DFT results

* ScHfAg (space group Pnma), (001) surface, 12.0 Å film: HSE03 density of states within about 0.2 eV of the Fermi level 1.166 states/eV per atom
* orthorhombic Li2SiO3 (space group Cmc21, #36), neutral point defect V_Si, supercell size: 36 atoms: LAK net spin moment of the cell 2 μB, largest spin moment on one atom 0.778 μB
* Ta4CoP (space group P4/mcc), (101) surface, 3.8 Å film: HSE (remark: doubtful: it includes the strain energy of another functional's geometry) surface energy 2.64 J/m2
* Ba2ScO4 (space group I4/mmm), (001) surface, 13.2 Å film: HSE theoretical band gap 0.00 eV
* monoclinic HfTaNb2S8 (space group C2/m, #12), two-dimensional crystal, 1-layer: rev-vdW-DF2 density of states within about 0.2 eV of the Fermi level 0.382 states/eV per atom
* orthorhombic SrMgGe3 (space group Cmcm, #63), (001) surface, 6.1-Å-thick slab: r²SCAN work function 4.00 eV
* MgCdS2 (space group P3m1), neutral Mg interstitial, 32-atom cell, from the pure elements: PBEsol+D3(BJ) formation energy 1.27 eV
* orthorhombic PtSi (space group Pnma), Zr substituting for Pt, 25% Zr: rev-vdW-DF2 density of states within about 0.4 eV of the Fermi level 0.483 states/eV per atom
* monoclinic Sr3PtPd8 (space group C2/m, #12), point defect Ag_Pd (7-fold site), 1/24 substitution: PET-OMat-S (machine-learned potential) substitution energy 0.23 eV
* tetragonal La5P4S (space group I4/mmm, #139), (110) surface, 11.9-Å-thick slab: r2SCAN-L density of states within about 0.2 eV of the Fermi level 0.240 states/eV per atom
* tetragonal Zr8Rh (space group I4/mmm, #139): HSE theoretical band gap 0.00 eV
* rhombohedral Nb3W3PtAl (space group R3, #146): HSE theoretical band gap 0.00 eV
* orthorhombic Al7P6As (space group Imm2, #44), point defect Mg_Al (site 1 of 4), 1/14 substitution: MS-B86bl (remark: doubtful: it includes the strain energy of another functional's geometry) substitution energy 1.41 eV
* tetragonal Y2ZnSb4 (space group P-4m2, #115), neutral point defect V_Sb (site 2 of 3), relative to the pure elements, supercell of 28 atoms: GGA-PBEsol formation energy 1.08 eV
* hexagonal LaBr3, neutral point defect O_i, supercell size: 24 atoms: r2SCAN+rVV10 theoretical widest gap near the Fermi level 2.993 eV, theoretical gap between filled and empty levels 2.993 eV [experiment: undoped LaBr3 (P63/m): band gap = 5.9 eV]
* L12 FePd3, point defect Sb_Fe, 25% Sb doping: revTPSS density of states within about 0.4 eV of the Fermi level 0.859 states/eV per atom, spin polarisation near the Fermi level -42.46 %, net spin moment of the cell 12.95 μB, largest spin moment on one atom 3.312 μB
* SrNiSi (space group P4/nmm): rMS-RPBEl density of states within about 0.4 eV of the Fermi level 0.644 states/eV per atom
* triclinic BaI4 (space group P-1, #2), (100) surface, 17.2-Å-thick slab: r2SCAN+D3(BJ)-ATM electron affinity 4.46 eV
* monoclinic Sc6Se5S (space group C2/m, #12), (010) surface, 11.4-Å-thick slab: HSE theoretical band gap 0.00 eV
* Hf3Ni4Si4 (space group Immm), Y substituting for Hf (6-fold site), 1 in 9: r²SCAN density of states within about 0.4 eV of the Fermi level 0.379 states/eV per atom
* cubic ZrPd2In (space group Fm-3m, #225), (110) surface, 4.6-Å-thick slab: GGA-PBEsol theoretical band gap 0.00 eV [experiment: bulk ZrPd2In (Heusler, Fm-3m): band gap = 0 eV (a metal, no gap)]
* Hf3TiS4Se4, point defect Cl_S (site 4 of 4) in a sheet, 1/12 substitution: HSE (remark: doubtful) theoretical widest gap near the Fermi level 0.743 eV, net spin moment of the cell 1 μB, largest spin moment on one atom 0.726 μB
* chalcopyrite AgInS2 (space group I-42d, #122), point defect Co_In, 1/8 substitution: GGA-PBEsol largest spin moment on one atom 1.591 μB
* hexagonal Mg3In (space group P63/mmc, #194): SevenNet-0 (machine-learned potential) volume 22.9 Å³/atom
* TlPdF3 (space group Pm-3m): r2SCAN+SOC density of states within about 0.4 eV of the Fermi level 0.281 states/eV per atom
* triclinic C14N2H6SeS (space group P1, #1): r2SCAN+D3(BJ) highest zone-centre vibration of the computed cell 3212 cm⁻¹, energy of mixing from C7NH3S and C7NH3Se in the P1 structure 0.481 meV/atom
* tetragonal BaSr2GaO4F (space group I4/mcm, #140), point defect Cd_Ga, 1/4 substitution: vdW-DF-cx net spin moment of the cell 1.003 μB, largest spin moment on one atom 0.163 μB
* tetragonal CaMg4La5 (space group P4/mmm, #123): HSE (remark: doubtful: it includes the strain energy of another functional's geometry) formation energy -0.12 eV/atom
* tetragonal Ba2Sc2O5 (space group P4/mmm, #123), point defect Y_Ba (8-fold site), 1/8 substitution: HSE theoretical widest gap near the Fermi level 2.758 eV, theoretical gap between filled and empty levels 0.000 eV
* tetragonal RbAuC2 (space group P4/mmm, #123), (110) surface, 15.8-Å-thick slab: optB88-vdW electron affinity 2.94 eV
* Sc2In3Ga3N8 (space group P3m1), neutral In vacancy (site 3 of 3), 48-atom cell: GGA-PBEsol net spin moment of the cell 3 μB, largest spin moment on one atom 0.587 μB
* V2In (space group I4/mmm), (100) surface, 4.7 Å film: GGA-PBEsol surface energy 2.10 J/m2